First-principles data

NbFe2Ni8 intermetallic in C2/m, #12
functional: PET-OMat-S (machine-learned potential)
shear modulus (Hill average): 78.56 GPa
Young's modulus (Hill average): 207.1 GPa
Poisson's ratio (Hill average): 0.318
longitudinal speed of sound in a polycrystal: 5.790 km/s
transverse speed of sound in a polycrystal: 2.989 km/s
elastic Debye temperature: 440.5 K

ordered Ta1.5Nb0.5O5 in P1, #1, ε_[100] = +3%, uniaxial
functional: PET-OMat-S+D3(BJ) (machine-learned potential)
volume: 12 Å³ per atom

strontium chromium oxide (Sr3Cr2O8) in R-3m, #166, ε_[0001] = -0.75%, uniaxial
functional: r2SCAN meta-GGA
net moment: 0.2 μB per atom
measured: unstrained Sr3Cr2O8 (monoclinic, orbitally ordered, C2/c): saturation moment per atom = 0.1515 μB (single crystal, in a saturating field, 1.5 K, pulsed high-field magnetisation)

lead tin magnesium sulfide (Pb2Sn2MgS5) in R3m, #160
functional: r2SCAN-L
computed smallest direct gap: 0.448 eV

YMgAl4 in F-43m
functional: HSE12s
volume: 20 Å³ per atom

chromium tantalum niobium boride (CrTa4NbB6) in P2/m, #10
functional: optB86b-vdW
density of states within about 0.4 eV of the Fermi level: 0.306 states/eV per atom

IrBaGeO6 in P312, #149
functional: DFT (PBEsol)
density of states within about 0.2 eV of the Fermi level: 0.620 states/eV per atom
spin polarisation near the Fermi level: 32.96 %
largest spin moment on one atom: 0.961 μB

In2AlN2P in P3m1, #156, shear strain of +3.38% between the [11-20] and [1-100] directions
functional: BLYP
density of states within about 0.2 eV of the Fermi level: 0.101 states/eV per atom

ordered Fe3Al0.5Ga0.5Si2 in P6/mmm, #191
functional: HSE06 hybrid DFT
computed band gap: 0.0 eV

yttrium gold telluride (YAuTe2) in P-3m1, #164
functional: r2SCAN meta-GGA
density: 7.948 g/cm³
mean distance to the nearest neighbour: 3.025 Å
lattice constant a: 4.377 Å
lattice constant c: 6.815 Å
mean distance from the Au site to its 6 nearest neighbours: 3.003 Å

Sc4Pd3 intermetallic in R-3m, #166
functional: DFT (PBEsol)
bulk modulus: 99 GPa

TaMnRh6 intermetallic in P4/mmm, #123
functional: PBEsol+SOC
net moment: 0.4 μB per atom

Li2GeO3 in Cc
functional: r2SCAN meta-GGA
density: 3.547 g/cm³
mean distance to the nearest neighbour: 1.801 Å
lattice constant a: 5.366 Å
lattice constant b: 9.422 Å
lattice constant c: 5.222 Å
β of the conventional cell: 107.4 °
measured: Li2GeO3 (Cmc21): density = 3.53 g/cm³ (294 K)

Rh2Au intermetallic in P-3m1, #164
functional: DFT (PBEsol)
energy of formation: 0.1 eV per atom

Ir2TiCuAl2 intermetallic in P4mm, #99
functional: PET-OMat-S (machine-learned potential)
shear modulus (Hill average): 77.52 GPa
Young's modulus (Hill average): 200.5 GPa
elastic constant C11: 255.5 GPa
elastic constant C12: 110.8 GPa
elastic constant C13: 133.7 GPa
elastic constant C33: 193.7 GPa

platinum copper phosphide (Pt5CuP) in P4/mmm, #123
functional: LAK
remark: doubtful: it includes the strain energy of another functional's geometry
energy of formation: -0.3 eV per atom